monoclinic ordered Hf0.5Ti0.5GeSi [C2, monoclinic], -1.2% (001) biaxial strain
functional: WC
density of states within about 0.2 eV of the Fermi level: 0.335 states/eV per atom

orthorhombic Sc2Se3 [Pnma, orthorhombic], +1% (100) biaxial strain
functional: revTPSS
hole mass (harmonic mean over directions): 0.506 m_e

monoclinic ZrNb7N8 [C2/m, monoclinic]
functional: DFT (LDA)
remark: doubtful: it includes the strain energy of another functional's geometry
formation energy: -1.7 eV per atom

orthorhombic FeNiB2 [Pmn2_1, orthorhombic], -1.2% (001) biaxial strain
functional: DFT-PBE
volume: 8 Å³ per atom

trigonal In2AlP2As [P3m1, trigonal]
functional: LAK
theoretical smallest direct gap: 1.621 eV

orthorhombic BC2O [P222_1, orthorhombic]
functional: DFT-PBE
density of states at the Fermi level: 0.291 states/eV per atom

monoclinic ZrSiN2O [Cc, monoclinic], lattice parameters set to GeSiN2O values
functional: SCAN
theoretical smallest direct gap: 3.634 eV

Ta3SbS10 [P4mm]
functional: DFT (LDA)
remark: doubtful: it includes the strain energy of another functional's geometry
formation energy: -0.3 eV per atom

tetragonal Ba2Zr2N3F3 [P4mm, tetragonal]
functional: PET-MAD-S 1.6 (machine-learned potential)
formation energy: -2.5 eV per atom

monoclinic Ti3VB4 [Pm, monoclinic], +3% biaxial strain in (001), no Poisson relaxation
functional: DFT-r2SCAN
density of states within about 0.2 eV of the Fermi level: 0.505 states/eV per atom

monoclinic Na4PbO3 [Cc, monoclinic]
functional: MACE-MPA-0 (machine-learned potential)
lowest optical phonon at the zone centre (negative if imaginary): 53.78 cm⁻¹

trigonal SbBP2 [P3m1, trigonal], lattice parameters set to AlBP2 values
functional: DFT-PBEsol
density of states within about 0.2 eV of the Fermi level: 0.515 states/eV per atom

rhombohedral ordered Ba0.5Ca0.5FBr [R3m, rhombohedral]
functional: SevenNet-l3i5 (machine-learned potential)
shear modulus (Hill average): 8.08 GPa
Young's modulus (Hill average): 22.28 GPa
elastic constant C11: 47.22 GPa
elastic constant C12: 35.89 GPa
elastic constant C13: 14.94 GPa
elastic constant C33: 50.73 GPa

rock-salt LiCl [Fm-3m, cubic]
functional: DFT-r2SCAN
theoretical smallest direct gap: 7.441 eV
lab value: band gap = 9.5 eV (approximate, exciton absorption not clearly separated, optical absorption)

Cu2SeBr2 [Pmmm], at 2 GPa
functional: r²SCAN+rVV10
theoretical band gap: 0.0 eV

rhombohedral GaScO3 [R3c, rhombohedral]
functional: AM05
formation energy: -2.7 eV per atom

trigonal Ga2NP [P-3m1, trigonal]
functional: DFT-r2SCAN
density of states within about 0.2 eV of the Fermi level: 0.316 states/eV per atom
mean Fermi velocity: 9.322 10⁵ m/s

ZrHfO4 [P21212]
functional: DFT-r2SCAN
mean electron effective mass: 1.51 electron masses

B20 MnSi, [111] axis strained uniaxially by +0.8%
functional: DFT-PBEsol
net magnetic moment: 0.5 μB per atom
lab value: unstrained MnSi (cubic B20, P213): saturation moment per atom = 0.2 μB (single crystal, SQUID magnetometry)

NbW2Mo3C6 [P3m1]
functional: DFT-r2SCAN
lattice constant a: 2.935 Å
lattice constant c: 17.04 Å
density: 10.72 g/cm³
mean distance to the nearest neighbour: 2.195 Å

MnTiO3-II
functional: vdW-DF-C09
largest spin moment on one atom: 4.099 μB
lab value: ordered moment = 3.9 μB (for Mn, at 2 K, by neutron diffraction)

hexagonal HfMoN2 [P-6m2, hexagonal]
functional: DFT-PBEsol
formation energy: -1.0 eV per atom

tetragonal CaPbTi2O6 [P4mm, tetragonal], [110] axis strained uniaxially by +1.2%
functional: DFT-PBEsol
lattice constant a: 3.873 Å
lattice constant c: 8.030 Å
density: 6.053 g/cm³
mean distance to the nearest neighbour: 2.001 Å
shortest distance from Pb to its first shell of neighbours: 2.565 Å
longest distance from Pb to its first shell of neighbours: 2.779 Å

β-NaFeO2-type MgSiN2, +3% (010) biaxial strain
functional: PET-OMat-S (machine-learned potential)
energy relative to the unstrained cell: 17.78 meV/atom
mean in-plane stress, positive in tension: 8.699 GPa

rhombohedral ordered SnS0.5Se0.5 [R-3m, rhombohedral]
functional: DFT-r2SCAN
volume: 26 Å³ per atom

trigonal ordered SnS1.6Se0.4 [P-3m1, trigonal]
functional: DFT-PBEsol
hole mass (harmonic mean over directions): 0.430 m_e

MgScGaO4 [R3m], +1.5% biaxial strain in the (0001) plane
functional: DFT-PBEsol
volume: 11 Å³ per atom

hexagonal Ru3Co [P-6m2, hexagonal], +2% (0001) biaxial strain
functional: DFT-PBEsol
remark: doubtful
shortest distance from Co to its first shell of neighbours: 2.518 Å
strain normal to the (0001) plane: -1.710 %

Sn4SiGe3 [P3m1], -1.5% biaxial strain in the (0001) plane
functional: DFT-r2SCAN
volume: 28 Å³ per atom

orthorhombic ZnIn2Se4 [Ama2, orthorhombic]
functional: DFT-PBE
theoretical band gap: 0.8 eV
lab value: ZnIn2Se4 (phase not stated): band gap = 1.82 eV (single crystal, photoelectric measurements)

cubic Ge3N4 [I-43d, cubic]
functional: PET-OMat-S (machine-learned potential)
energy relative to the Fd-3m structure: -50.75 meV/atom

monoclinic In2GaSb3 [Cc, monoclinic], +1% (010) biaxial strain
functional: DFT-r2SCAN
longest distance from Sb to its first shell of neighbours: 2.855 Å
strain normal to the (010) plane: -0.608 %